How well do first-principles methods describe CaCrO4 (I41/amd)?

Thermal expansion at 300 K. Calculations give 8.204 10⁻⁶/K with DFT-PBEsol, 8.989 10⁻⁶/K with PET-OMAD-S (machine-learned potential) and 7.218 10⁻⁶/K with DFT-r2SCAN. In the lab it is 20.6 10⁻⁶/K (powder, along c, 298 to 848 K, variable-temperature X-ray diffraction).

Bulk modulus. Calculations give 80 GPa with r²SCAN+U, 80 GPa with DFT-r2SCAN, 75.02 GPa with PET-OMAD-S (machine-learned potential), 85 GPa with r²SCAN+rVV10, 77.64 GPa with DFT-PBEsol and 72.9 GPa with DFT-HSE06. Experiment gives 103.7 GPa.